Crystal  Symmetry  System  Functional  Remark  Result  lab value
La₂Rh₄CoNiB₂  I4/mmm, No. 139  -  DFT-PBEsol  -  C13 110.3 GPa; C33 285.3 GPa; C44 52.51 GPa; maximum local spin moment 0.457 μB; Poisson's ratio ν_H in the Hill approximation 0.332; longitudinal sound velocity v_l (polycrystalline) 5.260 km/s  -
Ba3SrZnAu  Pmm2  -  AM05  doubtful: it includes the strain energy of another functional's geometry  ΔH_f -0.2 eV per atom  -
MnPt5  Cmmm  +2% biaxial strain in the (010) plane, other dimensions held  SCAN+rVV10  -  magnetization M 0.9 μ_B/atom  -
BaAu2Sn2  P21/m  -  DFT-HSE06  -  volume per atom 26 Å^3/atom  BaAu2Sn2 (P4/nmm): volume 25.76 Å³/atom (273 K, diffraction)
Ba₄ClF₇  Pm, No. 6  -  DFT (LDA)  doubtful: it includes the strain energy of another functional's geometry  ΔH_f -3.8 eV per atom  -
TiPt₆Si₄  P6̄m2, No. 187  -  DFT-r2SCAN  -  average DOS within approximately ±0.4 eV of the Fermi level 0.432 states/eV per atom  -
N₂SeS₂O₂  C2/c, No. 15  P = 2 GPa  optB86b-vdW  -  calculated band gap E_g 1.3 eV  -
Fe4Ga4SiGe  C2/m  -  DFT-PBEsol  not the ground state  volume per atom 13 Å^3/atom  -
HfMo₂SiC₄  P3m1, No. 156  -  DFT-PBEsol  -  volume per atom 13 Å^3/atom  -
D022 TaAl₃  -  under biaxial strain of -0.5% in the (100) plane  EAM (force field)  -  strain-induced change in total energy -0.186 meV/atom; average in-plane stress (tensile positive) 0.371 GPa  -
Rb2CdGeS4  I-4  -  AM05  -  hole conductivity effective mass (directional harmonic mean) 1.134 m_e  -
Cu2HgIn2Se5  Cm  -  r2SCAN+SOC  -  ΔH_f -0.5 eV per atom  -
Cu₂CdSnTeS₃  Cm, No. 8  -  PET-OMat-S (machine-learned potential)  -  Hill-averaged shear modulus G_H 21.79 GPa; isotropic Young's modulus in the Voigt–Reuss–Hill (VRH) scheme 57.88 GPa; highest zone-center phonon frequency of the computed cell 302.9 1/cm; energy relative to the composition-weighted average of Cu₂CdSnTe₄ and Cu₂CdSnS₄ in their I4̄2m forms 23.86 meV/atom; Poisson's ratio ν_H in the Hill approximation 0.328; longitudinal sound velocity v_l (polycrystalline) 4.096 km/s  -
Ti₃RuCN  Imm2, No. 44  -  HISS  -  average DOS within approximately ±0.2 eV of the Fermi level 0.415 states/eV per atom  -
CsYHgF₆  P312, No. 149  uniaxial [0001] strain of +2%  DFT-PBEsol  -  min. optical phonon freq. at Γ (imag. as negative) 50.09 1/cm; average ε_∞ 2.190; static refractive index n(0) averaged over directions 1.480; birefringence n_∥ − n_⊥ relative to the optic axis -0.082  -
NaCaAs  F-43m  -  MS2  -  calculated band gap E_g 2.0 eV  -
MgMn₃SeTe₃  C2, No. 5  with the lattice vectors of MgMn₃STe₃  PBEsol+DMFT  -  max. long-lived d moment (PM state) 4.771 μB; largest instantaneous d-shell magnetic moment 4.795 μB  -
TaWGeSi₃  P4mm, No. 99  under biaxial strain of -1.6% in the (100) plane  DFT-r2SCAN  -  min. optical phonon freq. at Γ (imag. as negative) 141.2 1/cm  -
Nb₆MoSn  Pm3̄, No. 200  -  DFT-PBEsol  -  electrical resistivity at 300 K 51 μΩ cm  -
In3GaO6  R3  -  HISS  -  calculated minimum vertical band gap 4.112 eV  -
ZrTi₂Se₆  P3̄m1, No. 164  uniaxial [11̄00] strain of -3.6%  LDA (VWN)  -  calculated band gap E_g 0.0 eV  -
GaSb₃As₄  P3̄m1, No. 164  -  SevenNet-l3i5 (machine-learned potential)  -  min. optical phonon freq. at Γ (imag. as negative) -97.95 1/cm  -
MnVCo6Si4  C2/m  -  DFT-PBEsol  -  D_calc 7.340 g/cm^3; average nearest-neighbor distance 2.380 Å; lattice parameter a 7.788 Å; b-axis length 5.650 Å; unit cell dimension c 6.193 Å; β (conventional cell) 108.3 deg  -
ZrAuLi  I4mm, No. 107  -  DFT-r2SCAN  -  min. optical phonon freq. at Γ (imag. as negative) 106.3 1/cm  -
Sc6AsP2Se3  C2/m  -  DFT-r2SCAN  -  volume per atom 20 Å^3/atom  -
TiMo2S5Se  P3m1  -  rVV10  -  bulk modulus 53 GPa  -
chalcopyrite AgInTe₂  -  -  PET-MAD-S 1.6 (machine-learned potential)  -  direction-averaged lattice contribution to the thermal conductivity at room temperature 1.675 W m⁻¹ K⁻¹; phonon thermal conductivity perpendicular to the c-axis at room temperature 1.663 W m⁻¹ K⁻¹; lattice thermal conductivity κ_L along c at room temperature 1.700 W m⁻¹ K⁻¹; isotropic average of the lattice thermal conductivity tensor at room temperature in the absence of isotopic disorder 1.679 W m⁻¹ K⁻¹  thermal conductivity 0.015 W/(cm K) (chalcopyrite), thermal conductivity 0.8 W/(m K) (chalcopyrite, polycrystal, total thermal conductivity), thermal conductivity 1.55 W/(m K) (chalcopyrite)
MgZnIn  P-62m  -  DFT-r2SCAN  -  ΔH_f -0.1 eV per atom  -
CdS  P4₂/mnm, No. 136  uniaxially strained by -3.6% along [110], zero transverse strain  r2SCAN+D4  -  strain-induced change in total energy 7.601 meV/atom; uniaxial stress (tension positive) -2.586 GPa  -
Ta₂RuAl₃  R3̄m, No. 166  with the lattice vectors of Hf₂RuAl₃  DFT-HSE06  -  average DOS within approximately ±0.2 eV of the Fermi level 0.556 states/eV per atom  -
V₂Cr₃  I4/mmm, No. 139  -  MS0  -  average DOS within approximately ±0.2 eV of the Fermi level 0.658 states/eV per atom  -
CsSnF₂Br  Cm, No. 8  uniaxial [010] strain of -0.75%  DD-PBE0  -  calculated band gap E_g 5.1 eV  -